First-principles data

[DFT (LDA)] CoNiGeSi (space group P4mm, tetragonal) (remark: doubtful): DOS within ~0.2 eV of E_F = 0.484 states/eV per atom
[DFT-r2SCAN] PbBi2Te4, sheet: electron affinity χ = 4.33 eV
[DFT-PBE] Sr₂TiNbO₆ (space group P4/mmm, tetragonal), -0.8% uniaxial strain along [100]: cell volume per atom = 12.8 Å³ per atom
[rigid-ion Morse (force field)] ilmenite NiTiO₃ (space group R3̄, rhombohedral), -2.4% biaxial strain in the (0001) plane: strain energy E_s = 16.39 meV atom⁻¹, mean in-plane stress σ_∥ (positive = tensile) = -10.86 GPa
[PET-OMat-S (machine-learned potential)] Cu2ZnTiS4 (space group I-4) (remark: without LO-TO splitting): maximum zone-center phonon frequency (no LO-TO splitting) = 390 cm^-1
[MACE-MPA-0 (machine-learned potential)] LiC (space group Immm, orthorhombic), -2% biaxial strain in the (001) plane (remark: without LO-TO splitting): maximum zone-center phonon frequency (no LO-TO splitting) = 1771 cm^-1; vs expt.: unstrained LiC (Immm): highest zone-centre phonon 1872 cm⁻¹ (powder, Raman at room temperature)
[DFT-PBE] GdInN₂ (space group R3̄m, rhombohedral), +2% biaxial strain in the (0001) plane: length of lattice vector a = 3.553 angstrom, cell length c = 16.06 angstrom, mass per unit volume = 8.517 g cm⁻³, mean nearest-neighbour distance = 2.446 angstrom, minimum first-shell coordination distance d_min of N = 2.443 angstrom, longest N–neighbour distance in the first coordination sphere = 2.455 angstrom
[DFT-PBE] Hg₄Te₃Se (space group P4̄3m, cubic), on the lattice of Cd4Te3Se: mean nearest-neighbour distance = 2.780 angstrom, mean Hg-site bond distance (CN = 4) = 2.822 angstrom
[optB88-vdW] WN2 (space group P-6m2), -1% uniaxial strain along [1-100]: cell volume per atom = 9.6 Å³ per atom; vs expt.: unstrained WN2 (R-3m): volume 13.18 Å³/atom (diffraction)
[DFT (LDA)] NbMoN₂ (space group Pmm2, orthorhombic): cell volume per atom = 10.1 Å³ per atom
[DFT-PBEsol] Ir₂Pt₂GeSi₃ (space group Pm, monoclinic), +3% uniaxial strain along [100]: DOS within ~0.2 eV of E_F = 0.192 states/eV per atom, strain energy E_s = 11.98 meV atom⁻¹, axial stress under uniaxial loading (tensile positive) = 7.923 GPa
[PET-OMat-S (machine-learned potential)] KYS2 (space group R-3m), +3% biaxial strain in the (0001) plane: cell volume per atom = 27.3 Å³ per atom; vs expt.: unstrained KYS2 (R-3m): volume 25.54 Å³/atom (293 K, diffraction)
[DFT-PBEsol] CdHgZn6S8 (space group P3m1): length of lattice vector a = 3.857 angstrom, cell length c = 25.59 angstrom, mass per unit volume = 4.846 g cm⁻³, mean nearest-neighbour distance = 2.351 angstrom
[PET-OMat-S+D3(BJ) (machine-learned potential)] HfTi₃O₈ (space group C2/m, monoclinic), +0.75% uniaxial strain along [001]: strain energy E_s = 0.268 meV atom⁻¹, axial stress under uniaxial loading (tensile positive) = 1.089 GPa
[rSCAN] fcc Au: DOS within ~0.2 eV of E_F = 0.270 states/eV per atom, average v_F = 14.33 10⁵ m/s
[PET-MAD-S 1.6 (machine-learned potential)] cubic MoC, at 10 GPa: cell volume per atom = 10.1 Å³ per atom
[MACE-MPA-0 (machine-learned potential)] CaFe₂Se₄ (space group Fd3̄m, cubic) (remark: not the ground state): E_f = -0.50 eV/atom
[DFT-r2SCAN] delta′-NbN (space group P6₃/mmc, hexagonal): DOS within ~0.2 eV of E_F = 0.183 states/eV per atom, average v_F = 4.374 10⁵ m/s
[MS2] CaSnO₃ (space group R3̄, rhombohedral), +1% uniaxial strain along [0001], other dimensions held: calculated direct gap E_g,dir = 3.636 eV
[DFT-PBEsol] Sn₃N₄ (space group P6₃/m, hexagonal), at 20 GPa, started as P63/m: calculated bandgap energy = 0.79 eV; vs expt.: Sn3N4 (γ, spinel, Fd-3m) at ambient pressure: band gap 1.55 eV
[GFN1-xTB (tight binding)] SnSi₅C₆ (space group P3m1, trigonal), +2% uniaxial strain along [0001]: calculated bandgap energy = 1.71 eV
[DFT-PBE] MgZn7O8 (space group R3m), -0.5% biaxial strain in the (10-10) plane: cell length c = 63.69 angstrom, mass per unit volume = 5.144 g cm⁻³, mean nearest-neighbour distance = 1.997 angstrom, minimum first-shell coordination distance d_min of Mg = 1.984 angstrom, longest Mg–neighbour distance in the first coordination sphere = 1.986 angstrom, lattice strain Δd/d_0 of the (101̄0) planes = 0.513 %
[DFT-r2SCAN] SnWO₅ (space group I4mm, tetragonal): m_e* = 1.31 m_0
[PBE+U] GdFe₄Sb₁₂ (space group Im3̄, cubic): total magnetic moment per atom = 0.35 μ_B/atom
[DFT-r2SCAN] Pb₃HfZr₂Se₉ (space group P3m1, trigonal), at 1 GPa: length of lattice vector a = 7.366 angstrom, cell length c = 9.357 angstrom, mass per unit volume = 6.395 g cm⁻³, mean nearest-neighbour distance = 2.646 angstrom, minimum first-shell coordination distance d_min of Se = 2.572 angstrom, longest Se–neighbour distance in the first coordination sphere = 2.886 angstrom
[DFT-HSE06] TiSiC₂ (space group P6₃mc, hexagonal), -4.5% uniaxial strain along [1-100]: calculated bandgap energy = 1.59 eV
[PBE+D3(BJ)] WMo₃S₄Se₄ (space group P3m1, trigonal), +5.4% shear strain between [11-20] and [1-100]: calculated direct gap E_g,dir = 0.575 eV
[rigid-ion Morse (force field)] SiGeO₄ (space group Cmmm, orthorhombic), -2.25% biaxial strain in the (001) plane, other dimensions held: strain energy E_s = 19.36 meV atom⁻¹, mean in-plane stress σ_∥ (positive = tensile) = -16.62 GPa
[DFT-PBE] WTeO₆ (space group R3̄, rhombohedral), +3% biaxial strain in the (0001) plane, other dimensions held: mean nearest-neighbour distance = 1.923 angstrom, minimum first-shell coordination distance d_min of W = 1.922 angstrom, longest W–neighbour distance in the first coordination sphere = 1.922 angstrom
[DFT-PBEsol] ScInO₃ (space group R32, rhombohedral), +3% biaxial strain in the (0001) plane: lattice strain Δd/d_0 of the (0001) planes = -2.963 %
[DFT-PBEsol] MgAg2 (space group Cmcm), at 8 GPa: minimum optical phonon frequency ω_min at the Γ point (imaginary modes negative) = 74.14 cm^-1
[DFT-PBE] In2PAs (space group P-4m2), at 1 GPa: minimum optical phonon frequency ω_min at the Γ point (imaginary modes negative) = 66.45 cm^-1